Computed values

## V2Ni (P-3m1)
HISS+SOC results
calculated band gap: 0.0 eV

## TiRh₅ intermetallic (#65), +1% uniaxial deformation along [001]
HSE06 results
calculated band gap: 0.0 eV

## InGaBP₃ (#8)
HSE06 results
calculated band gap: 1.2 eV

## TiPtSi (titanium platinum silicide) (#216)
HSE06 results
calculated band gap: 1.6 eV

## Cs₂Li₂SnO₄ (cesium lithium tin oxide) (#12), with the lattice vectors of Rb₂Li₂SnO₄
HSE06 results
calculated band gap: 4.9 eV

## cubic hafnium(IV) nitride (#220)
LDA+SOC results
calculated band gap: 0.7 eV
measured: band gap = 1.8 eV (cubic Th3P4 type, nearly direct; spectroscopy combined with theory, soft X-ray spectroscopy)

## BrI (#63)
HSE06+D3(BJ) results
remark: doubtful: it relaxed to a cell whose proportions differ from the given one's by over 8%
calculated band gap: 1.9 eV

## CuO (cupric oxide) (#131), +4.5% (100) biaxial strain
LDA (VWN) results
calculated band gap: 0.0 eV

## ZnHfN₂ (zinc hafnium nitride) (#156), +4.5% uniaxial deformation along [0001]
HSE06 results
calculated band gap: 2.7 eV

## BaTiMnSb₂O (#47)
BEEF-vdW results
calculated band gap: 0.0 eV

## AgGaGeSe4 (I-4)
HSE06 results
calculated band gap: 2.2 eV
measured: Ag0.5Ga0.5Ge0.5Se2 (alloy, I-42d): band gap = 1.85 eV (optical absorption)

## ZnGa₂S₂Te₂ (#1)
DD-r²SCANH results
calculated band gap: 2.6 eV